Calculated properties

We ran LDA on Ir substituting for Nb in rhombohedral KNbO3 in R3m (1 in 9) and found that its calculated largest eigenvalue gap in the neighborhood of the Fermi level is 1.184 eV and its calculated HOMO-LUMO gap is 0.000 eV. We ran HSE06@PBE on a two-dimensional structure of lead(II) bromide (PbBr2) in #64 (layer count 2) and found that its calculated minimum vertical band gap is 3.626 eV. When bulk PbBr2 (Pnma) is measured, the optical gap is 3.93 eV (8 K, two-photon excitation spectroscopy).